DFT-LDA predicts that K₂Po (I4/mmm, no. 139) has a cell volume per atom of 44.9 Å^3/atom.
DFT (PBEsol) gives OsSb4 (C2221) a calculated band gap of 0.34 eV.
SevenNet-l3i5 (machine-learned potential) gives SrPdGe₃ (Fmm2, no. 42) a cell volume per atom of 21.3 Å^3/atom.
r2SCAN+SOC gives Ba₂CuAu (R3m, no. 160) a calculated band gap of 0.00 eV.
HSE06 hybrid DFT predicts that LaO₂ (I4/mmm, no. 139) has a calculated band gap of 0.00 eV.
DFT (PBEsol) predicts that YbPdAu₄ (F4̄3m, no. 216) (remark: without LO-TO splitting) has an ω_max(Γ) of 243 1/cm.
MEAM (force field) gives B2 NiMn (Pm-3m) (+3% uniaxial strain along [111]) a cell volume per atom of 11.9 Å^3/atom. In the lab, unstrained NiMn (Pm-3m) shows a volume of 13.23 Å³/atom (diffraction).
PET-OMat-S (machine-learned potential) gives LiB (P6₃/mmc, no. 194) (same cell size and shape as IrB) (remark: without LO-TO splitting) an ω_max(Γ) of 587 1/cm.
r2SCAN meta-GGA gives Cd₅Sn₃Se₈ (R3̄m, no. 166) (ε_biax = -1.5% in the (0001) plane) a cell volume per atom of 24.2 Å^3/atom.
MS1 predicts that TiAg₂In (P4mm, no. 99) has a cell volume per atom of 18.0 Å^3/atom.
PET-OMAD-S (machine-learned potential) predicts that Y₃Al (Pm3̄m, no. 221) has a v_L (polycrystal) of 4.583 km s⁻¹, a speed of sound (shear waves, polycrystal) of 2.812 km s⁻¹ and a Debye temperature from elastic constants of 311.2 K.
PET-MAD-S 1.6 (machine-learned potential) gives BaPt₄Cd (F4̄3m, no. 216) (ε_biax = -2% in the (001) plane) a cell volume per atom of 19.2 Å^3/atom.